Calculated properties

Formula  Symmetry  System  Functional  Volume per atom [A^3/atom]  expt.
monoclinic Zn2GaAl3O8  No. 8  +1.6% biaxial strain in the (100) plane  DFT-PBEsol  10.3  -
trigonal CdHfMoO6  No. 149  -  LDA+U  12.3  -
tetragonal CdHg4Se5  No. 119  -  DFT-PBEsol  29.5  -
orthorhombic Sr2Ca2Bi2O  No. 44  -  SevenNet-0 (machine-learned potential)  30.2  -
Ti3Ta2Nb2N7  R3m  -  PET-OMAD-S (machine-learned potential)  10.0  -
orthorhombic AlB5N6  No. 38  -  rev-vdW-DF2  9.9  -
hexagonal RhPb  No. 194  -  DFT-r2SCAN  20.6  RhPb (P6/mmm): volume 20.61 Å³/atom (diffraction)
Na2CaZrO4  C2/m  -  MACE-MPA-0+D3(BJ) (machine-learned potential)  12.9  -
hexagonal silicon carbide (SiC)  No. 194  -  GFN1-xTB (tight binding)  17.4  SiC (R3m): volume 10.34 Å³/atom (diffraction)
trigonal Al8P2As3Sb3  No. 156  +2.4% uniaxial strain along [0001]  DFT-PBE  25.6  -
rhombohedral BiRuO3  No. 161  -  DFT-PBEsol  11.8  -
orthorhombic MgZnO2  No. 31  -  MACE-MPA-0 (machine-learned potential)  12.3  -
orthorhombic AlB2N2P  No. 38  -  rVV10  13.3  -
half-Heusler TiPtGe  No. 216  -  DFT-PBE  18.0  -
rhombohedral Cs4BiTaCl12  No. 166  -1% biaxial strain in the (0001) plane  DFT-PBE  37.0  -
cubic indium (In)  No. 225  -  PET-OMat-S (machine-learned potential)  27.5  In (I4/mmm): volume 26.02 Å³/atom (diffraction)